Sc2SeS in P-6m2, (10-11) facet by DFT-r2SCAN -> surface energy per unit area 1.0 J/m^2
PdCuO2 in Pmmm by r2SCAN+U -> cell volume per atom 12 Å³ per atom
SnGeTe2 in R3m, temperature: 900, bands: hse06, carriers: holes, doping: 19 by AMSET without the carriers' screening of phonons (r2SCAN's bands fitted to HSE06's, with spin-orbit coupling) -> ratio of POP to total scattering rate for holes in the pristine crystal at T = 900 K 66 %, Fröhlich scattering rate for holes in the pristine material at 900 K 79.0 per ps, AMSET electrical conductivity at 900 K for a hole concentration of 10¹⁹ cm⁻³ 98 S/cm, Seebeck coefficient calculated with AMSET at 900 K and a hole concentration of 10¹⁹ cm⁻³ 282 uV/K
CuTmO2 in R-3m by DFT-r2SCAN -> density 7.54 g/cm^3, decomposition energy (negative if stable) 26 meV per atom
RhCuTe in Pnma by r2SCAN+rVV10 -> modulus of rigidity (G) 34 GPa, Young's modulus of elasticity 92 GPa
K2HoF5 in Pnma by r2SCAN0 -> density 4.50 g/cm^3, decomposition energy (negative if stable) -20 meV per atom
beta″-Al3Mg by r2SCAN, from the Fermi surface -> ⟨ħω_p⟩ 9.84 eV
Ba3MnO4(PO4) in R3m, element: O, hole: whole by r2SCAN, with a whole hole -> O K-edge E0 (first inflection, FCH) 529.4 eV, position of the lowest-energy peak in the oxygen K-edge X-ray absorption spectrum calculated with a full 1s core hole 529.9 eV, σ_abs at the first O K-edge XAS peak (FCH) 0.498 Mb, photon energy of the most intense O 1s NEXAFS resonance with a full core hole 537.2 eV
AlAuHg2Te4 in I-42m by r2SCAN+rVV10 -> net magnetization 0.0 μ_B/atom
Hf2CCl2 in P-3m1 by DFT-r2SCAN -> compression modulus 42 GPa
Ga5As5H5IBr4 in Pmn21 by r2SCAN+rVV10 with independent particles and HSE06's gap, at 589 nm -> birefringence at 589 nm (if below the direct band gap) 0.314, refractive index n at 589 nm (below the direct band gap) 2.45
NaLiC12 in P-6m2 by DFT-r2SCAN -> compression modulus 149 GPa
SnPb3Ge4Te8 in R3m, (01-15) facet by r2SCAN+rVV10 -> surface energy per unit area 0.4 J/m^2
germanium dibromide (GeBr2) in R-3m by DFT-r2SCAN -> cell volume per atom 31 Å³ per atom [expt.: GeBr2 (P21/c): volume 30.49 Å³/atom (diffraction)]
AlZr3 in Pm-3n by DFT-PBEsol -> cell volume per atom 21 Å³ per atom [expt.: AlZr3 (Pm-3m): volume 21.18 Å³/atom (diffraction)]
PbGe5O12 in P2 by DFT-r2SCAN -> net magnetization 0.0 μ_B/atom
Cu5Te4 in P4mm by r2SCAN, from the Fermi surface -> ⟨ħω_p⟩ 3.95 eV
Co4Si7P in P-43m by DFT-PBEsol -> phonon-limited electrical resistivity at room temperature in the lowest-resistivity direction 10.69 μΩ-cm, resistivity anisotropy ρ_max/ρ_min 1.00, electron-phonon resistivity at 77 K in the Ziman approximation 1.01 μΩ-cm, phonon-limited TCR at room temperature 0.412 % per K, Drude scattering time τ at room temperature 15.1 fs, ħω_p (PBEsol) 5.50 eV
Ni4Bi3 in Cmcm, (111) surface, no spin by r2SCAN+rVV10 -> work function φ 4.1 eV
InBa2LiTe3 in P63mc by DFT-HSE06 -> theoretical direct band gap 2.11 eV, theoretical SOC-corrected band gap 1.82 eV
BaZn(O2)2 in F222 by DFT-HSE06 -> net magnetization 0.0 μ_B/atom
Sn7TiMg8N16 in P1 by r2SCAN with the gap of HSE06, with independent particles -> imaginary refractive index k of the film at 193 nm 1.19, index of refraction of the film at 193 nm 2.46
Ag6Al7O12 in P-31m by r2SCAN, from the optical spectrum -> intraband plasma frequency 2.68 eV
RhNb2C in R-3m, (10-17) facet by DFT-PBEsol -> work function φ 4.0 eV